With PET-MAD-S 1.6 (machine-learned potential), we obtain for MgCdZnTeSe<sub>2</sub> in C2 a transverse speed of sound in a polycrystal of 1.973 km/s and an elastic Debye temperature of 217.0 K.
Calculations on Y<sub>6</sub>Sb<sub>3</sub>Te<sub>2</sub>Se in C2/m with MACE-MPA-0 (machine-learned potential) yield a transverse speed of sound in a polycrystal of 2.368 km/s and an elastic Debye temperature of 255.9 K.
With DFT-PBEsol, we obtain for Sc<sub>3</sub>Co<sub>2</sub>Ga in P4/mmm a transverse speed of sound in a polycrystal of 3.046 km/s and an elastic Debye temperature of 402.9 K.
With DFT-PBEsol, we obtain for Ti<sub>3</sub>MnFe<sub>2</sub> in P4/mmm a transverse speed of sound in a polycrystal of 3.600 km/s and an elastic Debye temperature of 516.4 K.
With PET-OMat-S (machine-learned potential), we obtain for BeZnSi<sub>2</sub>SbP<sub>3</sub> in P1 a transverse speed of sound in a polycrystal of 3.779 km/s and an elastic Debye temperature of 459.3 K.
With EAM (force field), we obtain for Co<sub>5</sub>PtCu<sub>6</sub> in P-62m a transverse speed of sound in a polycrystal of 2.357 km/s and an elastic Debye temperature of 347.8 K.
With DFT-PBEsol, we obtain for monoclinic RbK₂NaBr₄ in P2/m, No. 10 a transverse speed of sound in a polycrystal of 1.635 km/s and an elastic Debye temperature of 167.0 K.
Calculations on ordered AlP<sub>0.5</sub>As<sub>0.5</sub> in P2<sub>1</sub>/m with DFT-PBEsol yield a transverse speed of sound in a polycrystal of 3.586 km/s and an elastic Debye temperature of 421.7 K.
With SevenNet-l3i5 (machine-learned potential), we obtain for Mn5CoPt2 in I4/mmm a transverse speed of sound in a polycrystal of 2.479 km/s and an elastic Debye temperature of 355.9 K.
Calculations on Na2InAsIBr5 in P1 with DFT-PBEsol yield a transverse speed of sound in a polycrystal of 1.259 km/s and an elastic Debye temperature of 132.7 K.
Calculations on Ti<sub>3</sub>Ta<sub>2</sub>NbMn<sub>3</sub>Ru<sub>3</sub> in Cmm2 with PET-OMat-S (machine-learned potential) yield a transverse speed of sound in a polycrystal of 3.102 km/s and an elastic Debye temperature of 422.2 K.
Calculations on Ni<sub>2</sub>PtAu<sub>9</sub> in C2/m with DFT-r2SCAN (remark: doubtful) yield a transverse speed of sound in a polycrystal of 1.231 km/s and an elastic Debye temperature of 163.6 K.
With PET-MAD-S 1.6 (machine-learned potential), we obtain for AlB<sub>3</sub>PNAs<sub>2</sub> in Cm a transverse speed of sound in a polycrystal of 4.519 km/s and an elastic Debye temperature of 640.1 K.
With Stillinger-Weber (force field), we obtain for CdZn<sub>2</sub>HgSeTe<sub>3</sub> in Cm a transverse speed of sound in a polycrystal of 1.806 km/s and an elastic Debye temperature of 195.1 K.
Calculations on In<sub>2</sub>Al<sub>5</sub>Sb<sub>7</sub> in I-4m2 with DFT-PBEsol yield a transverse speed of sound in a polycrystal of 2.364 km/s and an elastic Debye temperature of 250.5 K.
With DFT-PBEsol, we obtain for MoP in Pnma a transverse speed of sound in a polycrystal of 4.102 km/s and an elastic Debye temperature of 561.0 K. In experiments on MoP (hexagonal WC-type, P-6m2), the Debye temperature is 573 K (single crystal, calorimetric, specific heat).